Calculated properties

With DFT (r2SCAN), we obtain for MnVO2F2 (Ama2) a net magnetic moment μ of 1.0 μ_B/atom. With DFT-PBEsol, we obtain for Cu2CoAl (P3m1) (on the lattice of Ir2CoAl) (remark: doubtful) a net magnetic moment μ of 0.3 μ_B/atom. Experimentally, unstrained Ni (Fm-3m) has a saturation moment per atom of 0.62 μB (ground state). With DFT-PBE, we obtain for nickel (Ni) (#225) (+0.8% uniaxial strain along [001]) a net magnetic moment μ of 0.6 μ_B/atom. With HSE03, we obtain for TaV3O8 (Cmmm) a net magnetic moment μ of 0.3 μ_B/atom. Calculations on AgFeGa4Se8 (C2) with DFT-PBE yield a net magnetic moment μ of 0.3 μ_B/atom. With DFT-PBE, we obtain for Ni₃Ge₂Si₃As₆ (#217) a net magnetic moment μ of 0.0 μ_B/atom. As measured, PdFe (alloy, Fm-3m) has a saturation moment per atom of 1.685 μB (magnetic induction). Calculations on PdFe (#221) with DFT-PBE (remark: not the ground state) yield a net magnetic moment μ of 1.7 μ_B/atom. With DFT-PBEsol, we obtain for VNbO4 (P21) (+2% uniaxial strain along [100]) a net magnetic moment μ of 0.3 μ_B/atom. With DFT (r2SCAN), we obtain for MnO2 (P42nm) (-0.5% uniaxial strain along [110]) a net magnetic moment μ of 0.0 μ_B/atom. With WC, we obtain for CrMn₂Te₃ (#12) a net magnetic moment μ of 0.7 μ_B/atom. With DFT-PBE, we obtain for MoFe (#67) (-1% uniaxial strain along [100]) a net magnetic moment μ of 1.1 μ_B/atom. With DFT-PBEsol, we obtain for NaVS2 (C2/m) a net magnetic moment μ of 0.0 μ_B/atom. Calculations on AgFeAlF₆ (#102) with DFT (r2SCAN) yield a net magnetic moment μ of 0.4 μ_B/atom. With DFT-PBE, we obtain for CuMnO2 (C2/m) (-1.5% uniaxial strain along [010]) (remark: doubtful: the smearing may have much effect on the result) a net magnetic moment μ of 1.0 μ_B/atom. With PBE+U, we obtain for Li3MgNi4O8 (R-3m) a net magnetic moment μ of 0.3 μ_B/atom. With PBE+U, we obtain for MnSbO₃F (#14) a net magnetic moment μ of 0.0 μ_B/atom. With PBE+U, we obtain for Ruddlesden-Popper dicalcium manganate (#142) a net magnetic moment μ of 0.0 μ_B/atom. Calculations on MnFePtNi9 (P3m1) (-2.4% biaxial strain in the (0001) plane) with DFT-PBE yield a net magnetic moment μ of 1.0 μ_B/atom. With DFT (r2SCAN), we obtain for MnZr₂O₅ (#63) a net magnetic moment μ of 0.0 μ_B/atom. In the lab, CrTe1.6 (alloy, C2/m) at ambient pressure shows a saturation moment per atom of 0.9231 μB (saturation magnetization). With hybrid DFT (HSE06), we obtain for Cr5Te8 (P-3m1) (at 2 GPa) a net magnetic moment μ of 1.1 μ_B/atom. Calculations on AuFeTe2 (P-6m2) (at 2 GPa) with DFT-PBEsol yield a net magnetic moment μ of 0.8 μ_B/atom. Calculations on Co₃Pd (#44) (-3% uniaxial strain along [100], other dimensions held) with DFT (r2SCAN) yield a net magnetic moment μ of 1.5 μ_B/atom. Experimentally, unstrained FeCl2 (R-3m) has a saturation moment per atom of 1.467 μB (single crystal, in a saturating field, 4.2 K, saturation magnetisation above the metamagnetic transition). Calculations on ferrous chloride (FeCl₂) (#12) (+1.5% uniaxial strain along [010]) with WC (remark: not the ground state) yield a net magnetic moment μ of 0.0 μ_B/atom. With DFT-PBE, we obtain for nickel chromate (NiCrO₄) (#63) a net magnetic moment μ of 0.3 μ_B/atom.